First-principles data

## monoclinic Bi2NiSiS6 (P21/c, #14)
r²SCAN+rVV10 results
calculated minimum direct band gap: 1.24 eV

## orthorhombic Zn3FeO4 (Pmn21, #31)
r²SCAN+U results
calculated minimum direct band gap: 0.16 eV

## orthorhombic Ba2Bi2O7 (Imma, #74)
HSE results
calculated minimum direct band gap: 1.74 eV

## Mg2FeH6 (Fm-3m)
HSE results
calculated minimum direct band gap: 4.25 eV

## tetragonal CsPbSn (I-42m, #121)
HSE results
calculated minimum direct band gap: 0.83 eV
calculated E_g (with SOC): 0.49 eV

## triclinic CaMoO3 (P-1, #2)
HSE results
calculated minimum direct band gap: 1.24 eV

## triclinic LaNi2NO5 (P1, #1)
r²SCAN+U results
calculated minimum direct band gap: 1.16 eV

## monoclinic MgReN3 (Cc, #9)
r²SCAN results
calculated minimum direct band gap: 2.04 eV

## orthorhombic Mn2AuS3 (Ibam, #72)
r²SCAN results
calculated minimum direct band gap: 0.37 eV

## monoclinic AgInO(AsO4) (C2/c, #15)
r²SCAN+rVV10 results
calculated minimum direct band gap: 0.65 eV

## alpha-KNO3
HSE results
calculated minimum direct band gap: 4.96 eV

## triclinic Sb2SiS5 (P-1, #2)
r²SCAN+rVV10 results
calculated minimum direct band gap: 1.17 eV

## K2Ba3Nb2Re2O13 (Cmcm)
HSE results
calculated minimum direct band gap: 1.07 eV

## tetragonal BaAg2Se2 (I41/amd, #141)
HSE results
calculated minimum direct band gap: 2.84 eV

## monoclinic ScSb3Te6 (P21/m, #11)
r²SCAN+rVV10 results
calculated minimum direct band gap: 0.68 eV

## monoclinic CuTaF8 (P21/c, #14)
r²SCAN+rVV10 results
calculated minimum direct band gap: 1.87 eV

## triclinic RuO2(NO2)(NO3) (P-1, #2)
r²SCAN+rVV10 results
calculated minimum direct band gap: 0.69 eV

## trigonal Bi3TeI3F4 (P3m1, #156)
HSE results
calculated minimum direct band gap: 2.76 eV
calculated E_g (with SOC): 1.60 eV

## trigonal ZrSn2Se6 (P3m1, #156)
r²SCAN+rVV10 results
calculated minimum direct band gap: 1.26 eV

## beta-MnSe
HSE results
calculated minimum direct band gap: 3.26 eV
measured: MnSe (F-43m): band gap = 3.4 eV (film)

## trigonal HBO2 (P32, #145)
HSE results
calculated minimum direct band gap: 10.00 eV

## rhombohedral Cu2OsTaO6 (R-3, #148)
r²SCANh results
calculated minimum direct band gap: 0.54 eV
volumetric mass density: 9.28 g/cm^3

## VO(OH) (Pnma)
r²SCAN+U results
calculated minimum direct band gap: 0.81 eV

## orthorhombic NaNiF3 (Pnma, #62)
HSE results
calculated minimum direct band gap: 6.28 eV

## orthorhombic Ge2SiS6 (Fdd2, #43)
r²SCAN+rVV10 results
calculated minimum direct band gap: 2.74 eV

## Ga2Sn3O9 (R-3c), no spin
r²SCAN+rVV10 results
calculated minimum direct band gap: 2.16 eV

## monoclinic Mg2Ti(CN2)N2 (Pm, #6)
r²SCAN+rVV10 results
calculated minimum direct band gap: 2.10 eV

## SrCo3O6 (C2)
r²SCAN+U results
calculated minimum direct band gap: 1.73 eV

## orthorhombic Sr2ZnO2(SeO4) (Pca21, #29)
r²SCAN+rVV10 results
calculated minimum direct band gap: 2.49 eV

## orthorhombic Rb2CuS2 (Immm, #71)
HSE results
calculated minimum direct band gap: 1.56 eV

## monoclinic Cu2SnS3 (Cc, #9)
HSE results
calculated minimum direct band gap: 0.59 eV

## cubic AsP (P213, #198)
HSE results
calculated minimum direct band gap: 1.76 eV
measured: P0.5As0.5 (alloy, Cmce): band gap = 0.26 eV (absorption edge from polarised infrared reflection)